Calculated properties

Task: estimate the DFT-r2SCAN result for tetragonal Rh₂CaAs₂ (I4/mmm).
Answer: V/N 18.0 Å3/atom

In the lab, TlCdSb (Pnma) shows a volume of 28.34 Å³/atom (diffraction).
Task: estimate the r2SCAN+rVV10 result for orthorhombic TlCdSb (Pnma).
Answer: V/N 28.7 Å3/atom

Q: What does DFT-r2SCAN give for tetragonal CuDy₂LiO₂Se₂ (P4̄m2)?
A: The V/N is 16.4 Å3/atom.

Q: What does r2SCAN+rVV10 give for monoclinic RbCsSiSe₂S (C2/m)?
A: The V/N is 33.4 Å3/atom.

Q: What does DFT-r2SCAN give for MnAmS3 (Pnma)?
A: The V/N is 19.1 Å3/atom.

Task: estimate the DFT-r2SCAN result for hexagonal PdIr₂Mg₃La₃ (P6̄2m).
Answer: V/N 22.9 Å3/atom

Task: estimate the DFT-r2SCAN result for hexagonal K₃CmSi₂O₇ (P6₃/mmc).
Answer: V/N 16.4 Å3/atom

In experiments on Cu5Mn2P4O18H2 (P-1), the volume is 10.56 Å³/atom (diffraction).
Task: estimate the r2SCAN+U result for triclinic Cu₅Mn₂P₄O₁₈H₂ (P1̄).
Answer: V/N 10.6 Å3/atom